DFT results

SevenNet-0 (machine-learned potential) gives TiCu<sub>2</sub>Te<sub>3</sub> [Imm2, orthorhombic] a lowest optical phonon at the zone centre (negative if imaginary) of 39.14 cm⁻¹. HSE06 predicts that La<sub>2</sub>AsSe [P4/mmm, tetragonal] has a formation energy of -2.07 eV/atom. LDA predicts that CsClF6 [R-3m] has a volume of 15.6 Å³/atom. PBEsol gives GaInPAs [P3m1, trigonal] (under biaxial strain of -0.8% in the (10-10) plane) an energy relative to the unstrained cell of 1.250 meV/atom and a mean in-plane stress, positive in tension of -1.083 GPa. HSE06+D3(BJ) predicts that Sn<sub>3</sub>Al<sub>2</sub>SiO<sub>11</sub> [P1, triclinic] has a formation energy of -2.09 eV/atom. r2SCAN predicts that TiSi<sub>4</sub>C<sub>5</sub> [Imm2, orthorhombic] has a formation energy of -0.28 eV/atom. r2SCAN predicts that ZrHfO<sub>4</sub> [Pc, monoclinic] (under biaxial strain of +0.5% in the (001) plane) has a lattice constant a of 5.104 Å, a lattice constant b of 5.077 Å, a lattice constant c of 5.248 Å, a density of 8.148 g/cm³, a mean distance to the nearest neighbour of 2.069 Å and a shortest distance from Zr to its first shell of neighbours of 2.039 Å. r²SCAN+SOC gives Al<sub>7</sub>PSb<sub>6</sub> [I-4m2, tetragonal] a computed smallest direct gap of 0.982 eV. r²SCAN+rVV10 gives ZrHfS<sub>4</sub> [P2/m, monoclinic] an energy of mixing from HfS2 and ZrS2 in the R-3m structure of 0.773 meV/atom. HSE06 predicts that Sn<sub>3</sub>P<sub>4</sub> [P-43m, cubic] (using the Ge<sub>3</sub>P<sub>4</sub> cell parameters) has a computed smallest direct gap of 0.996 eV. B1WC gives AlAgS<sub>2</sub> [P3m1, trigonal] (under biaxial strain of +0.5% in the (10-10) plane) a computed smallest direct gap of 2.825 eV. In experiments on unstrained AlAgS2 (I-42d), the band gap is 3.13 eV (single crystal, room-temperature gap). r2SCAN gives Li2Al2SSe3 [C2] a computed band gap of 3.60 eV. HSE06 gives Ga<sub>2</sub>La<sub>2</sub>O<sub>2</sub>Se<sub>3</sub>S [Pmc2<sub>1</sub>, orthorhombic] a lattice constant a of 5.625 Å, a lattice constant b of 5.995 Å, a lattice constant c of 11.80 Å, a density of 5.992 g/cm³ and a mean distance to the nearest neighbour of 2.198 Å. r2SCAN gives NbTa<sub>2</sub>AsP<sub>2</sub> [Amm2, orthorhombic] (uniaxially strained by -1% along [001]) a lattice constant a of 3.365 Å, a lattice constant b of 10.11 Å, a lattice constant c of 5.755 Å, a density of 10.04 g/cm³, a mean distance to the nearest neighbour of 2.547 Å and a shortest distance from P to its first shell of neighbours of 2.533 Å. r2SCAN predicts that SrBa<sub>2</sub>S<sub>3</sub> [P-3m1, trigonal] has a volume of 31.2 Å³/atom. PBEsol gives In<sub>2</sub>MnS<sub>2</sub>Se<sub>2</sub> [P1, triclinic] a bulk modulus of 30 GPa. r²SCAN+D3(BJ) predicts that V<sub>2</sub>HfSSe<sub>5</sub> [P3m1, trigonal] has a computed band gap of 0.00 eV. r2SCAN predicts that Br$_3$CdCl$_3$RbSb [P1] (uniaxial [100] strain of -0.8%) has an energy relative to the unstrained cell of 0.082 meV/atom and a uniaxial stress, positive in tension of -0.102 GPa. GFN1-xTB (tight binding) gives Mo<sub>3</sub>S<sub>3</sub>Se<sub>2</sub>Te [Cm, monoclinic] (under biaxial strain of -0.75% in the (001) plane) (remark: doubtful: it relaxed to a cell whose proportions differ from the given one's by over 8%) an energy relative to the unstrained cell of 1.014 meV/atom and a mean in-plane stress, positive in tension of -1.174 GPa. PBEsol gives Bi<sub>4</sub>MgO<sub>8</sub> [P-1, triclinic] (under biaxial strain of -2% in the (001) plane) a computed band gap of 0.73 eV. r²SCAN-L predicts that Al<sub>3</sub>PtZr<sub>2</sub> [P3m1, trigonal] (using the Ti<sub>2</sub>PtAl<sub>3</sub> cell parameters) has a density of states within about 0.2 eV of the Fermi level of 0.751 states/eV per atom. PBEsol gives Sn<sub>2</sub>CN<sub>4</sub> [Aea2, orthorhombic] (remark: without LO-TO splitting) a highest zone-center phonon of 2157 cm-1. PBEsol gives LiTiZnGa [Pmmm] a lowest optical phonon at the zone centre (negative if imaginary) of 69.03 cm⁻¹. r2SCAN gives In<sub>4</sub>CdSb<sub>4</sub>Se [R3m, rhombohedral] a lattice constant a of 4.595 Å, a lattice constant c of 55.89 Å, a density of 5.545 g/cm³ and a mean distance to the nearest neighbour of 2.776 Å.